MACE-MPA-0 (machine-learned potential) predicts that CsKCaBrI3 [Imm2] (remark: without LO-TO splitting) has a top optical phonon of 185 cm⁻¹.
PET-OMat-S (machine-learned potential) predicts that As1 Ga5 N4 [Imm2] (remark: without LO-TO splitting) has a top optical phonon of 615 cm⁻¹.
PBEsol gives AgAlO$_{2}$ (silver aluminium oxide) [P6$_{3}$/mmc] (remark: without LO-TO splitting) a top optical phonon of 782 cm⁻¹. Experiment gives AgAlO2 (3-layer polytype, R-3m) a highest zone-centre phonon of 711 cm⁻¹ (powder, Raman).
PBEsol gives Ag2 Ga2 S1 Se1 Te2 [C2] (biaxially strained by -0.5% in the (001) plane) (remark: without LO-TO splitting) a top optical phonon of 316 cm⁻¹.
SevenNet-l3i5 (machine-learned potential) predicts that BaAgN2 [P4/mmm] (remark: without LO-TO splitting) has a top optical phonon of 396 cm⁻¹.
BEEF-vdW predicts that Hf1 Mg1 Zn2 [Fm$\bar{3}$m] (remark: without LO-TO splitting) has a top optical phonon of 238 cm⁻¹.
r2SCAN gives As4 Sn1 Tl2 Zn1 [I$\bar{4}$2m] (constrained to the ZnIn$_{2}$SnAs$_{4}$ lattice) (remark: without LO-TO splitting) a top optical phonon of 230 cm⁻¹.
PET-OMat-S (machine-learned potential) predicts that Ag1 Ba2 Br5 [C2/c] (remark: without LO-TO splitting) has a top optical phonon of 125 cm⁻¹.
r2SCAN gives Al2TaC3 [P-3m1] (+2% biaxial strain in the (10-10) plane) (remark: without LO-TO splitting) a top optical phonon of 675 cm⁻¹.
PET-OMat-S (machine-learned potential) predicts that Al3 Ta1 Ti2 [Cmmm] (remark: without LO-TO splitting) has a top optical phonon of 303 cm⁻¹.
PBEsol gives Al1 Mg1 Ni2 [Fm$\bar{3}$m] (remark: without LO-TO splitting) a top optical phonon of 349 cm⁻¹.
PBEsol predicts that CaAuAs [P63mc] (remark: without LO-TO splitting) has a top optical phonon of 224 cm⁻¹.
r2SCAN predicts that Ga1 In1 P1 Sb1 [R3m] (uniaxially strained by +2.4% along [0001]) (remark: without LO-TO splitting) has a top optical phonon of 308 cm⁻¹.
MACE-MPA-0 (machine-learned potential) predicts that Al1 Ba1 Ge2 In1 [P3m1] (remark: without LO-TO splitting) has a top optical phonon of 208 cm⁻¹.
rVV10 predicts that h-boron nitride [P6$_{3}$/mmc] (under +1.2% shear between [11$\bar{2}$0] and [0001]) (remark: doubtful: differences from other cells or methods may come from unequal k-meshes, smearings or other settings; without LO-TO splitting) has a top optical phonon of 1325 cm⁻¹. In experiments on unstrained BN (hexagonal, AA' stacking, P63/mmc), the highest zone-centre phonon is 1366 cm⁻¹ (Raman spectroscopy).
PET-OMat-S (machine-learned potential) predicts that Mo3 N6 W1 Zr2 [P312] (remark: without LO-TO splitting) has a top optical phonon of 554 cm⁻¹.